BeMg4Se3Te2 in Imm2 by SevenNet-l3i5 (machine-learned potential) -> compression modulus 41 GPa
cubic ZrCu3S4 in P-43m by r²SCAN -> compression modulus 33 GPa
trigonal CoNi3Fe2 in P3m1 by MACE-MPA-0 (machine-learned potential) -> compression modulus 178 GPa
triclinic Na2ZnBr2I2 in P1 by HSE -> compression modulus 7 GPa
orthorhombic Sr4SeTe3 in Cmmm, same cell size and shape as Ca4SeTe3 by PET-MAD-S 1.6 (machine-learned potential) -> compression modulus 64 GPa
tetragonal IrRh6Cd in P4/mmm, same cell size and shape as IrRh6Zn by GGA-PBEsol -> compression modulus 324 GPa
monoclinic Cd3SbCl3 in Pm by r²SCAN -> compression modulus 14 GPa
tetragonal RbTl2TaSe4 in I-42m by GGA-PBEsol -> compression modulus 20 GPa
orthorhombic Ba4BiI5 in Immm by PET-OMAD-S (machine-learned potential) -> compression modulus 16 GPa
Ba2CrNbO6 in Fm-3m by PET-OMat-S (machine-learned potential) (remark: not the ground state) -> compression modulus 150 GPa
orthorhombic Ti2TaAlIr4Pt8 in Fmm2 by MACE-MPA-0 (machine-learned potential) -> compression modulus 289 GPa
tetragonal ZrVNi2Ge4 in P4mm by SevenNet-l3i5 (machine-learned potential) -> compression modulus 119 GPa
wurtzite ZnS in P63mc by Stillinger-Weber (force field) -> compression modulus 80 GPa; vs experiment: bulk modulus = 76 GPa (single crystal)
monoclinic Cs3SnSb3 in Cm by MACE-MPA-0 (machine-learned potential) -> compression modulus 14 GPa
Au2Se in Pn-3m by r²SCAN -> compression modulus 64 GPa
monoclinic Cu2AuIn4 in C2/m by SevenNet-l3i5 (machine-learned potential) -> compression modulus 61 GPa